We ran r2SCAN+rVV10 on ScTe (scandium telluride) (P-6m2) (remark: metallic, and in good metals electrons carry most of the heat) and found that its r²SCAN Wiedemann-Franz electronic thermal conductivity κel at room temperature is 12 W/mK, its bulk modulus divided by modulus of rigidity is 1.48, its longitudinal wave velocity is 4.78 km/s, its shear sound velocity is 2.85 km/s, its mean sound velocity vm is 3.16 km/s, its Debye temperature is 320 K and its minimum lattice thermal conductivity is 0.68 W/mK.
We ran DFT-r2SCAN on PrNdO2(CN2) (P3m1) and found that its effective mass of conduction electrons within the a–b plane is 0.81 m0 and its electron effective mass along [001] is 3.0 m0.
We ran DFT-r2SCAN on intermetallic DyZn2 (Imma) and found that its compression modulus is 74 GPa.
When Sr2NdBiO6 (P21/c) is calculated with DFT-r2SCAN, the valence-band separation Ev1 − Ev2 is 0.00 eV.
We ran DFT-r2SCAN on intermetallic Ca4PtGa (C2/c) and found that its Ca 3d partial density of states at the Fermi level per eV per Ca atom is 0.42, its Pt 5d partial density of states at the Fermi level per eV per Pt atom is 0.089, its Ga 4s partial density of states at the Fermi level per eV per Ga atom is 0.027 and its Ga 4p partial density of states at the Fermi level per eV per Ga atom is 0.96.
We ran DFT-r2SCAN on CaGeSiO5 (C2/c) and found that its formation energy is -2.74 eV/atom.
We ran DFT-r2SCAN on intermetallic ZrIrCu (Cmcm) and found that its Cu–Cu nearest-neighbor distance is 2.55 Å, its minimum Ir–Cu interatomic distance is 2.62 Å and its minimum Zr–Ir interatomic distance is 2.72 Å.
We ran DFT-r2SCAN on Gd2YMg3RhIr2 (Amm2) and found that its gadolinium 5d occupation number per atom is 2.3, its centroid of the occupied Gd 5d PDOS (EF = 0) is -2.60 eV, its gadolinium 4f occupation number per atom is 7.1, its centroid of the occupied Gd 4f PDOS (EF = 0) is -5.19 eV, its yttrium 4d occupation number per atom is 2.1 and its centroid of the occupied Y 4d PDOS (EF = 0) is -2.55 eV.
We ran DFT-r2SCAN on intermetallic PtAu3 (I4/mmm) and found that its mean net atomic charge of Pt from Bader analysis is -0.09 e and its mean net atomic charge of Au from Bader analysis is 0.03 e.
We ran r2SCAN shifted to the HSE06 gap on KOH·H2O (P21/c) and found that its n∞ is 1.50, its high-frequency relative permittivity is 2.24, its real part of the complex refractive index at 589 nm is 1.51, its birefringence Δn at long wavelengths is 0.029, its birefringence at a wavelength of 589 nm is 0.030 and its Abbe number (νd) is 73.
We ran DFT-r2SCAN on K2HgO2 (potassium mercury oxide) (I4/mmm) and found that its potassium 3p occupation number per atom is 6.0, its potassium 3p band centre (filled states only, valence band top at zero) is -12.34 eV, its mercury 5d occupation number per atom is 9.6, its mercury 5d band centre (filled states only, valence band top at zero) is -6.42 eV, its oxygen 2p occupation number per atom is 5.2 and its oxygen 2p band centre (filled states only, valence band top at zero) is -1.20 eV.
We ran DFT-r2SCAN on intermetallic Ca2Zn2Ga (Immm) and found that its formation energy is -0.38 eV/atom.
We ran r2SCAN+rVV10 on ordered Na1.5Li0.5UTe3 (C2/m) and found that its conduction-band effective mass is 3.40 m0.
When intermetallic Au4In2Sn (R-3m) is calculated with DFT-r2SCAN, the plasma frequency is 6.31 eV, the √⟨v_F²⟩ is 10.4 ×10⁵ m/s, the electrical resistivity times electron MFP is 13.5 ×10⁻¹⁶ Ω m², the lowest free-carrier plasma energy is 6.15 eV, the highest plasma frequency ωp in any direction is 6.38 eV and the best-axis ρλ is 13.3 ×10⁻¹⁶ Ω m².
When Hf4AlSi (hafnium aluminum silicide) (I422) is calculated with DFT-r2SCAN, the hafnium 5d occupation number per atom is 3.0, the centroid of the occupied Hf 5d PDOS (EF = 0) is -1.36 eV, the aluminum 3p occupation number per atom is 2.4, the centroid of the occupied Al 3p PDOS (EF = 0) is -2.49 eV, the silicon 3p occupation number per atom is 3.1 and the centroid of the occupied Si 3p PDOS (EF = 0) is -2.97 eV.
We ran DFT-r2SCAN on La3Pt2B2N3 (I4/mmm) and found that its real part ε1 of the complex permittivity for 633 nm light is 3.7 and its imaginary part of the dielectric constant at a wavelength of 633 nm is 5.2.
We ran DFT-r2SCAN on intermetallic Mg2Au4Ga (C2/m) and found that its imaginary part of the interband dielectric function at 0.5 eV is 69, its imaginary part of the interband dielectric function at 0.75 eV is 53, its imaginary part of the interband dielectric function at 1 eV is 36, its imaginary part of the interband dielectric function at 1.25 eV is 29, its imaginary part of the interband dielectric function at 1.5 eV is 29 and its imaginary part of the interband dielectric function at 2 eV is 21.
We ran DFT-r2SCAN on SrMgF4 (Cmcm) and found that its Vzz at the Sr nucleus is 8.58 ×10²¹ V/m², its asymmetry parameter η of the Sr EFG tensor is 0.56, its absolute value of eQV_zz/h at the strontium nucleus is 63.3 MHz, its highest-frequency Sr NQR line is 10.3 MHz, its Vzz at the Mg nucleus is 1.02 ×10²¹ V/m² and its asymmetry parameter η of the Mg EFG tensor is 0.01.
When Ba2Bi4Sb (barium bismuth antimonide) (I4/mmm) is calculated with r2SCAN+rVV10, the plasma frequency is 5.13 eV, the √⟨v_F²⟩ is 7.91 ×10⁵ m/s, the electrical resistivity times electron MFP is 15.9 ×10⁻¹⁶ Ω m², the lowest free-carrier plasma energy is 4.18 eV, the highest plasma frequency ωp in any direction is 5.54 eV and the best-axis ρλ is 13.7 ×10⁻¹⁶ Ω m².
When intermetallic Pt5Ga2 (Pnma) is calculated with DFT-r2SCAN, the DOS at the Fermi level (SOC included) is 0.43 per eV per atom.
When C4H10ClF2N (P21/c) is measured, the volume is 9.31 Å³/atom (293 K, diffraction). We ran r2SCAN+rVV10 on C4H10ClF2N (P21/c) and found that its average volume per atom is 8.6 Å^3/atom.
In experiments on YbGa4 (C2/m), the volume is 19.96 Å³/atom (293 K, diffraction). We ran DFT-r2SCAN on intermetallic YbGa4 (C2/m) and found that its average volume per atom is 19.3 Å^3/atom.
We ran DFT-r2SCAN on GdScO3 (gadolinium scandium oxide) (Imma) and found that its absolute value of eQV_zz/h at the scandium nucleus is 12.6 MHz and its highest-frequency Sc NQR line is 2.41 MHz.
We ran DFT-r2SCAN on Y3Ge2Se (Immm) and found that its L* (CIELAB colour) is 64, its CIE 1976 a* coordinate is 3, its color parameter b* is 3 and its CIE 1976 a,b chroma is 4.